DFT results

crystal & space group & case & lab value & method & remark & result \\
\hline
orthorhombic vanadium nickel arsenide (VNiAs) & Pnma & - & - & DFT-PBE & - & volume per atom 13 A^3/atom \\
orthorhombic hafnium zirconium titanium oxide (HfZrTi2O8) & Pmm2 & - & - & DFT-PBE & doubtful: it includes the strain energy of another functional's geometry & enthalpy of formation -3.1 eV atom⁻¹ \\
cubic calcium magnesium iron hydride (CaMgFeH6) & F-43m & +0.75% biaxial strain in the (110) plane & - & GW (G0W0 from PBE) & - & theoretical energy gap 2.6 eV \\
orthorhombic tungsten phosphide (WP2) & Cmc2_1 & +2.4% biaxial strain in the (001) plane, other dimensions held & - & PET-MAD-S 1.6 (machine-learned potential) & - & strain energy 21.88 meV atom⁻¹; mean in-plane stress σ∥ (positive = tensile) 9.601 GPa \\
trigonal ordered Ga0.375Al0.625As & P3m1 & P3m1 order with 25% unlike pairs & - & GFN1-xTB (tight binding) & - & volume per atom 23 A^3/atom \\
cubic BiNbBaNaO6 & F-43m & at 8 GPa & - & CHGNet 0.3.0 (machine-learned potential) & - & volume per atom 14 A^3/atom \\
orthorhombic zirconium molybdenum titanium silicide (Zr3MoTi4Si8) & Pmm2 & - & - & DFT-r2SCAN & - & DOS within ~0.4 eV of EF 0.525 states/eV per atom \\
trigonal potassium silver fluoride (K2AgF3) & P-3m1 & - & - & DFT-PBE & without LO-TO splitting & highest optical phonon frequency at Γ 273 cm⁻¹ \\
hexagonal tantalum molybdenum arsenide (TaMo3As4) & P-6m2 & - & - & PET-MAD-S 1.6 (machine-learned potential) & - & enthalpy of formation -0.3 eV atom⁻¹ \\
orthorhombic barium lead tin oxide (BaPbSn2O6) & Pmm2 & at 16 GPa & - & DFT (LDA) & - & volume per atom 12 A^3/atom \\
rhombohedral Li2Na2OS & R-3m & - & - & DFT-PBEsol & - & enthalpy of formation -1.1 eV atom⁻¹ \\
hexagonal La-Y compound LaY & P-6m2 & - & - & MACE-MPA-0 (machine-learned potential) & - & bulk modulus K 35 GPa \\
trigonal Co-Cu-Ag compound Co2CuAg & P3m1 & - & - & DFT-PBE & - & volume per atom 13 A^3/atom \\
tetragonal hafnium zirconium titanium selenide (HfZr2TiSe8) & I-42m & - & - & MACE-MPA-0 (machine-learned potential) & - & elastic stiffness constant C11 98.05 GPa; elastic stiffness constant C12 84.74 GPa; elastic stiffness constant C13 44.26 GPa; elastic stiffness constant C33 104.8 GPa; elastic stiffness constant C44 -25.72 GPa \\
hexagonal gadolinium yttrium telluride (GdYTe2) & P-6m2 & +2.4% biaxial strain in the (11-20) plane & - & DFT-PBEsol & - & out-of-plane strain ε⊥ for the (11-20) orientation -1.817 % \\
orthorhombic zinc indium selenide (ZnIn2Se4) & Aem2 & +1.2% biaxial strain in the (001) plane & - & PET-MAD-S 1.6 (machine-learned potential) & - & strain energy 1.180 meV atom⁻¹; mean in-plane stress σ∥ (positive = tensile) 0.570 GPa \\
tetragonal ZnCdC4N4S4 & I-4 & +2.4% biaxial strain in the (001) plane & - & DFT-PBE & - & theoretical energy gap 3.7 eV \\
monoclinic mercury zinc telluride (Hg2ZnTe3) & C2 & +1% uniaxial strain along [100], other dimensions held & - & DFT-PBE & - & average nearest-neighbor distance 2.714 angstrom; shortest center-to-vertex distance in the Te coordination polyhedron 2.693 angstrom; longest Te bond length in the first coordination shell 2.777 angstrom \\
high quartz (SiO2) & - & - & volume = 13.23 Å³/atom (diffraction) & DFT-PBE & - & volume per atom 14 A^3/atom \\
rhombohedral In2NBr & R3m & at 1 GPa & - & DFT-PBEsol & - & theoretical minimum direct band gap 0.644 eV \\
orthorhombic ordered Hf0.5Zr0.5Se2 & Pmmn & - & - & PBE0@PBE & - & theoretical energy gap 1.9 eV \\
monoclinic In3Sb3P4As2 & Cm & - & - & PET-OMAD-S (machine-learned potential) & - & volume per atom 27 A^3/atom \\
trigonal iridium zinc silicide (Ir2ZnSi2) & P-3m1 & +1.5% biaxial strain in the (0001) plane & - & optB88-vdW & - & DOS within ~0.2 eV of EF 0.319 states/eV per atom \\
W2S3Se & P-6m2 & P-6m2 order with 20% unlike pairs & - & MACE-MPA-0+D3(BJ) (machine-learned potential) & - & ΔE vs. P3m1 order 1.306 meV atom⁻¹ \\
trigonal Mo2W2Se5Te3 & P3m1 & -3% uniaxial strain along [11-20], other dimensions held & - & rev-vdW-DF2 & - & strain energy 11.30 meV atom⁻¹; applied uniaxial stress (σ > 0 for tension) -5.550 GPa \\
β-AgI & P6_3mc & started as wurtzite & volume = 34.03 Å³/atom (diffraction) & PBE+D3(BJ) & - & volume per atom 34 A^3/atom \\
monoclinic SbB7N8 & Cm & -1.5% uniaxial strain along [010] & - & PBE+D3(BJ) & - & volume per atom 11 A^3/atom \\
monoclinic Sn3Ge4Te7 & C2/m & - & - & PET-MAD-S 1.6 (machine-learned potential) & - & VRH shear modulus G 26.98 GPa; polycrystalline Young's modulus (Hill) 65.95 GPa; Poisson's ratio (Voigt–Reuss–Hill average) 0.222; speed of sound (longitudinal, polycrystalline) 3.474 km/s; shear sound speed (polycrystalline) 2.076 km/s; Debye temperature from elastic wave velocities 222.2 K \\
LaLuCO & R3m & +3% uniaxial strain along [0001] & - & DFT-PBEsol & - & average transverse strain -0.717 % \\
orthorhombic GaInNSb & Pmc2_1 & +2% uniaxial strain along [001], other dimensions held & - & DFT-PBEsol & - & theoretical energy gap 0.0 eV \\
rhombohedral lithium gold fluoride (LiAuF6) & R-3 & -0.8% biaxial strain in the (0001) plane & - & SevenNet-0 (machine-learned potential) & - & strain energy 0.138 meV atom⁻¹; mean in-plane stress σ∥ (positive = tensile) -0.212 GPa \\
Ruddlesden-Popper MoSr2O4 & - & at 3 GPa & - & DFT-PBE & - & DOS within ~0.2 eV of EF 0.344 states/eV per atom \\